HSE06 predicts that tungsten sulfide selenide (space group P6̄) has a computed electronic band gap of 1.25 eV. Experimentally, WSeS (P3m1) has an optical gap of 1.89 eV (film, 1 layer, 4 K, reflectance contrast and photoluminescence).